First-principles data

When cubic BaZrO₃ (ε_[001] = +0.75%, uniaxial) is calculated with PBE, the average volume per atom is 15.1 A^3/atom. When unstrained BaZrO3 (Pm-3m) is measured, the volume is 14.73 Å³/atom (diffraction).
When a nanosheet of GeS (both in-plane lattice constants changed by +1%) is calculated with PBEsol+D3(BJ) (remark: doubtful: it relaxed to a cell whose proportions differ from the given one's by over 8%), the EA is 3.38 eV.
We ran AM05 on TaVO5 in P2/m and found that its average volume per atom is 12.6 A^3/atom. Experiment gives TaVO5 (Pnma) a volume of 16.19 Å³/atom (diffraction).
When Ba₂SrTi₃O₉ in Cmmm ((001) in-plane biaxial strain of -1.5%) is calculated with PBEsol, the d_max from O to its first coordination shell is 1.996 angstrom and the (001) out-of-plane strain is 1.067 %.
We ran PBEsol on NaMg₄Sc in F4̄3m (ε_[111] = +2.4%, uniaxial) and found that its electronic density of states near the Fermi level (within about 0.2 eV) is 0.880 states/eV per atom, its strain energy is 3.112 meV per atom and its axial stress under uniaxial loading (tensile positive) is 1.637 GPa.
We ran MACE-MPA-0 (machine-learned potential) on ordered MnSe₀.₇₅Te₀.₂₅ in Pmm2 (-3.6% [100] uniaxial strain, lateral dimensions fixed) and found that its strain energy is 6.783 meV per atom and its axial stress under uniaxial loading (tensile positive) is -2.880 GPa.
When ZrNbN₂ in P4/mmm (ε_[100] = +1.5%, uniaxial) is calculated with PBEsol, the average volume per atom is 11.3 A^3/atom.
When ordered W₀.₅Mo₀.₅N in P3̄m1 is calculated with LDA (VWN), the electronic density of states near the Fermi level (within about 0.2 eV) is 0.455 states/eV per atom and the Fermi velocity averaged over the Fermi surface is 7.215 10⁵ m/s.
When a nanosheet of CuInSe₂ is calculated with SCAN, the formation enthalpy is -0.31 eV atom⁻¹.
When ordered Sn₀.₂₅Si₀.₇₅O₂ in P4̄m2 is calculated with SevenNet-0 (machine-learned potential), the average volume per atom is 19.8 A^3/atom.
When ordered Ge₀.₅Sn₀.₅PbC in P3m1 is calculated with PET-MAD-S 1.6 (machine-learned potential), the average volume per atom is 21.6 A^3/atom.
When HfSSe in P6₃mc is calculated with PBE+D3(BJ), the average volume per atom is 22.7 A^3/atom.
We ran LDA on HfTaN₂ in P6̄m2 (pressure: 8 GPa) and found that its electronic density of states near the Fermi level (within about 0.2 eV) is 0.303 states/eV per atom and its Fermi velocity averaged over the Fermi surface is 5.168 10⁵ m/s.
When CdSnSb₂ in I4̄2d ((001) in-plane biaxial strain of +1.5%) is calculated with r2SCAN, the (001) out-of-plane strain is -1.686 %.
We ran vdW-DF-C09 on Heusler LiIrGa₂ and found that its electronic density of states near the Fermi level (within about 0.2 eV) is 0.395 states/eV per atom and its Fermi velocity averaged over the Fermi surface is 8.115 10⁵ m/s.
We ran SevenNet-0 (machine-learned potential) on ordered Sn₀.₅Ge₀.₂₅Si₀.₂₅O₂ in C2 ((100) in-plane biaxial strain of +0.75%) and found that its strain energy is 0.135 meV per atom and its mean in-plane stress σ∥ (positive = tensile) is 0.175 GPa.
When WZrSe₂Te₂ in P3m1 is calculated with PBE (remark: doubtful: it includes the strain energy of another functional's geometry), the formation enthalpy is -0.58 eV atom⁻¹.
We ran MACE-MPA-0 (machine-learned potential) on B2 CoFe in Pm-3m and found that its average volume per atom is 11.7 A^3/atom. When it is measured, the volume is 11.66 Å³/atom (diffraction).
We ran PBE on AgFeP in P-62m and found that its electronic density of states near the Fermi level (within about 0.2 eV) is 0.924 states/eV per atom, its spin polarisation in the vicinity of the Fermi level is -38.48 % and its highest spin moment of any atom is 2.645 Bohr magnetons.
When ordered Sc₀.₁₂₅Ga₀.₅Al₀.₃₇₅N in Pm (ε_[100] = -1%, uniaxial) is calculated with r2SCAN, the average volume per atom is 11.4 A^3/atom.
When W3MoS8 in P-6m2 (-1.2% biaxial strain in the (0001) plane) is calculated with PBE+D3(BJ), the harmonic mean of the directional hole effective masses is 0.724 m_0, the strain energy is 4.993 meV per atom and the mean in-plane stress σ∥ (positive = tensile) is -3.748 GPa.
We ran r2SCAN on CaF2-type NiSi₂ and found that its average volume per atom is 13.0 A^3/atom. In the lab, it shows a volume of 13.17 Å³/atom (diffraction).
When WTi₂SnS₈ in C2/m (ε_[001] = +2%, uniaxial) is calculated with PBE, the average volume per atom is 21.6 A^3/atom.
When ordered Mg₀.₄Cd₀.₆Te in R3m (ε_[0001] = -2%, uniaxial) is calculated with PET-MAD-S 1.6 (machine-learned potential), the average volume per atom is 34.3 A^3/atom.